DFT results

compound	symmetry	case	functional	remark	highest-frequency Γ mode without LO–TO splitting [cm-1]	experimental value
SnSi3	P-4m2	+3% biaxial strain in the (001) plane, other dimensions held	DFT-LDA	without LO-TO splitting	424	-
CrSi2	P6422	-1.5% biaxial strain in the (0001) plane	DFT (r2SCAN)	without LO-TO splitting	504	unstrained CrSi2 (P6422): highest zone-centre phonon 456 cm⁻¹ (single crystal, 295 K, circularly polarised Raman)
rock-salt AgCl	Fm-3m	-	DFT (r2SCAN)	without LO-TO splitting	115	highest zone-centre phonon 119 cm⁻¹ (25 K, far-infrared reflection)
ordered Sc0.5Al0.5N	#123	-	RPBE	without LO-TO splitting	604	-
YNbO4	P-4m2	-	DFT (PBEsol)	without LO-TO splitting	648	YNbO4 (M fergusonite (monoclinic), C2/c): highest zone-centre phonon 832 cm⁻¹ (Raman-active modes only, Raman spectroscopy)
BiGa2N3	#156	in the unit cell of InGa2N3	PET-OMat-S (machine-learned potential)	without LO-TO splitting	735	-
Ga2Al2N3P	#156	-	PET-OMat-S (machine-learned potential)	without LO-TO splitting	705	-
ZrSnS4	Cmmm	-	PET-OMat-S (machine-learned potential)	without LO-TO splitting	364	-
hexagonal nickel monotelluride	-	biaxial ε_∥ = +1%, (0001) plane	vdW-DF-cx	without LO-TO splitting	217	-
Pd3Nb2Te8	#55	-	PET-OMat-S (machine-learned potential)	without LO-TO splitting	234	-
tetragonal lead(II) titanate	-	biaxial ε_∥ = +0.8%, (001) plane	DFT (PBEsol)	without LO-TO splitting	631	unstrained PbTiO3 (tetragonal perovskite, P4mm): highest zone-centre phonon 626.8 cm⁻¹ (ceramic, 300 K, unpolarised Raman)
Au2P	Fd-3m	-	PET-OMat-S (machine-learned potential)	without LO-TO splitting	231	-
α-anhydrous magnesium chloride	#166	biaxial ε_∥ = -1.2%, (0001) plane	PBE+D3(BJ)	without LO-TO splitting	359	-
La5Sn3	#193	-	PET-MAD-S 1.6 (machine-learned potential)	without LO-TO splitting	131	-
Tl2SiF6	Fm-3m	-	DFT (PBEsol)	without LO-TO splitting	700	highest zone-centre phonon 690 cm⁻¹ (powder, ATR infrared spectroscopy)
tungsten(IV) sulfide	#194	+3% axial strain in the [1-100] direction	PET-OMat-S+D3(BJ) (machine-learned potential)	without LO-TO splitting	432	unstrained WS2 (P63/mmc): highest zone-centre phonon 438.3 cm⁻¹ (powder, 300 K, infrared reflectance)